Calculated properties

* AgGaS2 (silver thiogallate) (space group R3m): DFT-LDA volume 18.1 Å³ per atom [expt.: AgGaS2 (I-42d): volume = 21.15 Å³/atom (diffraction)]